Calculated properties

Sn5SiGe6 (P3m1), +1% equibiaxial strain in (11-20)
functional: PET-OMat-S (machine-learned potential)
average volume per atom: 29 Å³/atom

BaSrMg4Bi4 (P-3m1), uniaxial strain ∥ [1-100]: +2.4%
functional: PBE
CBM effective mass: 0.03 mₑ

SnSb2Te4 (R-3m)
functional: PET-MAD-S 1.6 (machine-learned potential)
remark: doubtful: it includes the strain energy of another functional's geometry
ΔEf: -0.2 eV per atom
observed: formation enthalpy -143.6 kJ/mol (298 K, EMF measurements)

Al2MoO6 (P42/mnm)
functional: WC
calculated smallest direct gap: 0.824 eV

EuPbTe2 (R-3m)
functional: PET-OMat-S (machine-learned potential)
remark: without LO-TO splitting
highest optical phonon frequency at Γ: 102 cm^-1

Ba2TiSnO6 (P4/mmm), -0.5% biaxial strain in the (001) plane
functional: CHGNet 0.3.0+D3(BJ) (machine-learned potential)
average volume per atom: 14 Å³/atom

FeCoNiAl (P4mm), [100]–[001] shear strain: +3%
functional: MACE-MPA-0 (machine-learned potential)
E_strained − E_unstrained: 3.978 meV atom⁻¹
shear stress τ: 3.586 GPa

rock-salt ScN (Fm-3m), -1.5% biaxial strain in the (001) plane
functional: SCAN
E_strained − E_unstrained: 10.16 meV atom⁻¹
mean biaxial stress (tension positive): -8.873 GPa

Mo2CuNiAl8 (P4/mmm), -3.6% biaxial strain in the (100) plane, other dimensions held
functional: EAM (force field)
E_strained − E_unstrained: 27.13 meV atom⁻¹
mean biaxial stress (tension positive): -6.242 GPa

CaTiCo10 (P6/mmm)
functional: PBEsol
remark: doubtful
magnetization M: 1.2 Bohr magnetons per atom

LuHg (Pm-3m), on the lattice of LuAu
functional: PBE
remark: without LO-TO splitting
highest optical phonon frequency at Γ: 102 cm^-1

ZrTi3O8 (P2), uniaxial strain ∥ [001]: -0.8%
functional: r2SCAN
average volume per atom: 11 Å³/atom

PtNiGeSi (Pm), +2% biaxial strain in (100), no Poisson relaxation
functional: PBEsol
density of states N(E) averaged over approximately EF ± 0.2 eV: 0.278 states/eV per atom
mean biaxial stress (tension positive): 6.749 GPa

NaCdSb (Pnma), -1.2% equibiaxial strain in (100)
functional: r2SCAN
E_strained − E_unstrained: 2.246 meV atom⁻¹
mean biaxial stress (tension positive): -1.132 GPa

Ti2Pt2GeSi (P-4m2), +1.5% equibiaxial strain in (001)
functional: LDA
calculated smallest direct gap: 0.824 eV

L12 LaPb3 (Pm-3m), -2% equibiaxial strain in (001)
functional: LDA
density of states N(E) averaged over approximately EF ± 0.2 eV: 0.632 states/eV per atom
mean biaxial stress (tension positive): -1.341 GPa

trigonal elemental selenium
functional: LDA
remark: doubtful: it relaxed to a cell whose proportions differ from the given one's by over 8%; without LO-TO splitting
highest optical phonon frequency at Γ: 198 cm^-1
observed: highest zone-centre phonon 233 cm⁻¹ (trigonal, vibrational spectroscopy)

cubic calcium titanium trioxide
functional: PBE
calculated smallest direct gap: 2.350 eV
observed: CaTiO3 (orthorhombic perovskite, Pnma): smallest direct gap 3.5 eV (Gamma-Gamma, approximate)

NbP (I41md), +1% biaxial strain in the (001) plane
functional: PBE
average volume per atom: 16 Å³/atom

CdSnSbBi (R3m)
functional: PET-OMAD-S (machine-learned potential)
Hill shear modulus: 9.75 GPa
Hill-averaged Young's modulus: 26.87 GPa
elastic constant C11: 64.15 GPa
elastic constant C12: 37.48 GPa
elastic constant C13: 21.48 GPa
elastic constant C33: 48.66 GPa

Y2Sc3N5 (C2/m), uniaxial strain ∥ [100]: -1.6%
functional: PBE
calculated band gap: 0.0 eV

TaReSi (Ima2)
functional: PBEsol
average volume per atom: 15 Å³/atom

barium zinc oxysulfide (Cmcm), +3.6% equibiaxial strain in (100)
functional: PBE+D3(BJ)
calculated band gap: 2.4 eV
observed: unstrained BaZnOS (Cmcm): band gap 3.9 eV (powder, diffuse reflectance)

Li2CoNiO4 (C2/m)
functional: PBEsol
magnetization M: 0.1 Bohr magnetons per atom

SiV2MoO10, sheet
functional: LDA
calculated smallest direct gap: 1.919 eV

NaAlTe2 (I4/mcm), uniaxial strain ∥ [100]: +1.5%
functional: PBEsol
CBM effective mass: 0.28 mₑ

hafnium zirconate (Pmmn), uniaxial strain ∥ [010]: +2%
functional: PBEsol
average volume per atom: 11 Å³/atom

Si7C9 (Pmm2), at 0.5 GPa
functional: rVV10
density of states N(E) averaged over approximately EF ± 0.4 eV: 0.073 states/eV per atom

GeSi4C5 (R3m)
functional: GFN1-xTB (tight binding)
calculated band gap: 2.4 eV

SrPbTi2O6 (P4/mmm)
functional: PBE
calculated smallest direct gap: 1.631 eV

HfTi2RuO8 (Pm)
functional: r2SCAN
magnetization M: 0.2 Bohr magnetons per atom

T′-lanthanum copper oxide
functional: rSCAN
calculated band gap: 0.0 eV